Simulation summary

Ge3Si (space group P3m1), +1.8% shear strain between [1-100] and [0001]
functional: GFN1-xTB (tight binding)
calculated smallest direct gap: 0.331 eV

cubic GdPt3 (space group Pm-3m)
functional: PBEsol+U
density of states within about 0.2 eV of the Fermi level: 0.668 states/eV per atom
mean Fermi velocity: 4.135 10⁵ m/s
spin polarisation near the Fermi level: -2.24 %
largest spin moment on one atom: 7.007 μB

D03 Fe3Si
functional: PBEsol
density of states within about 0.2 eV of the Fermi level: 0.834 states/eV per atom
mean Fermi velocity: 2.213 10⁵ m/s
spin polarisation near the Fermi level: 4.72 %
largest spin moment on one atom: 2.462 μB
observed: ordered moment 1.2 μB (for Fe)

Si7C (space group C2/m), +2.25% biaxial strain in the (001) plane, other dimensions held
functional: WC
density of states within about 0.4 eV of the Fermi level: 0.085 states/eV per atom

Cd4Zn2SeS5 (space group P3m1)
functional: PBE
remark: doubtful: it includes the strain energy of another functional's geometry
energy of formation: -0.64 eV per atom

CoCu (space group P3m1), -0.75% biaxial strain in the (0001) plane
functional: optB88-vdW
volume: 11.2 Å³ per atom

rhombohedral Zn2HfSiO6 (space group R3)
functional: PBE0@PBE
calculated smallest direct gap: 6.161 eV

monoclinic WReSnSe6 (space group Cm), +1% equibiaxial strain in (001)
functional: PBE+D3(BJ)
energy relative to the unstrained cell: 1.418 meV/atom
mean in-plane stress, positive in tension: 1.097 GPa